1. ordered GaP0.75As0.25 [Amm2, No. 38]: GW (G0W0 from PBE) computed smallest direct gap 2.073 eV
2. hexagonal CdTe, P = 0.5 GPa: mBJ computed smallest direct gap 1.878 eV [measured: CdTe (P63mc): band gap = 1.47 eV (film, UV-Vis absorption)]
3. In2GeSiO7 [Cm, No. 8], (001)-plane biaxial strain: -3%: PBE+rVV10L computed smallest direct gap 2.836 eV
4. Hf3GeO8 [P-4m2]: r2SCAN0 computed smallest direct gap 3.673 eV